First-principles data

Task: estimate the DFT (PBEsol) result for calcite-type magnesium carbonate.
Answer: volume 9 A^3/atom
In experiments on MgCO3 (R-3c), the volume is 9.30 Å³/atom (diffraction).

Q: What does vdW-DF-C09 give for WC (space group R3m) (-1.2% biaxial strain in the (0001) plane)?
A: The volume is 10 A^3/atom.
In experiments on unstrained WC (P-6m2), the volume is 10.38 Å³/atom (diffraction).

Q: What does DFT (r2SCAN) give for BaPbSn2O6 (space group Amm2) (-4.5% biaxial strain in the (100) plane, other dimensions held) (remark: doubtful)?
A: The shortest Pb–neighbor distance in the first coordination shell is 2.538 angstrom and the maximum first-shell Pb–neighbour separation r_max is 2.538 angstrom.

Task: estimate the MS2 result for ordered Si0.375Ge0.625 (space group Cm, No. 8) ((001) plane strained biaxially by +1.5%).
Answer: calculated electronic band gap 0.4 eV

Q: What does DFT (r2SCAN) give for zinc-blende boron monophosphide (space group F-43m, No. 216)?
A: The hole eff. mass (directional harmonic avg.) is 0.267 mₑ.

Task: estimate the DFT (PBEsol) result for V3Sb2 (space group R-3m, No. 166).
Answer: average DOS within approximately ±0.2 eV of the Fermi level 0.852 states/eV per atom

Q: What does DFT (PBEsol) give for cubic BaZrO3 (space group Pm-3m)?
A: The volume is 15 A^3/atom.
As measured, BaZrO3 (Pm-3m) has a volume of 14.73 Å³/atom (diffraction).

Q: What does PBE+D3(BJ) give for LiC12 (space group P6/mmm) (-1.2% uniaxial strain along [1-100])?
A: The average DOS within approximately ±0.4 eV of the Fermi level is 0.127 states/eV per atom, the strain-induced change in total energy is 3.906 meV/atom and the stress along the uniaxial loading direction (positive for tension) is -12.05 GPa.

Q: What does DFT (PBEsol) give for HfVS4 (space group P21/c)?
A: The S-site bond length averaged over the 3 nearest neighbours is 2.427 angstrom.

Task: estimate the DFT (PBE) result for rhombohedral GaLaO3 (space group R-3c, No. 167) ((0001) plane strained biaxially by -1.2%) (remark: without LO-TO splitting).
Answer: highest-frequency Γ mode without LO–TO splitting 687 cm^-1

Task: estimate the DFT (PBEsol) result for Cd3F2Br4 (space group I4/mmm) (+0.8% biaxial strain in the (001) plane) (remark: without LO-TO splitting).
Answer: highest-frequency Γ mode without LO–TO splitting 479 cm^-1

Q: What does LAK give for CoPt (space group Pm-3m, No. 221)?
A: The average DOS within approximately ±0.2 eV of the Fermi level is 0.742 states/eV per atom, the mean Fermi velocity ⟨vF⟩ is 4.405 10⁵ m/s, the DOS spin polarization near EF is -69.31 %, the max. atomic spin moment ms is 2.312 μ_B and the total-energy difference E − E_P4/mmm is 82.90 meV/atom.
When CoPt (CuAuI type, P4/mmm) is measured, the ordered moment is 1.6 μB (for Co, ordered).

Q: What does PBE+D3 give for ordered HgSe0.25Te0.75 (space group P-43m, No. 215)?
A: The calculated electronic band gap is 0.0 eV.

Q: What does PBE+D3(BJ) give for ordered InTe0.5Se0.25S0.25 (space group P3m1, No. 156) ((0001) plane strained biaxially by -1.5%)?
A: The strain-induced change in total energy is 3.502 meV/atom and the ⟨σ∥⟩ (tension positive) is -1.067 GPa.

Q: What does DFT (PBEsol) give for cubic perovskite potassium trifluorozincate (lattice parameters set to KNiF3 values)?
A: The ω_max(Γ) of the simulation cell is 574.7 cm^-1.

Task: estimate the HSE06@PBE result for BWO (Bi2WO6) (space group Cmce, No. 64).
Answer: calculated lowest direct bandgap 2.077 eV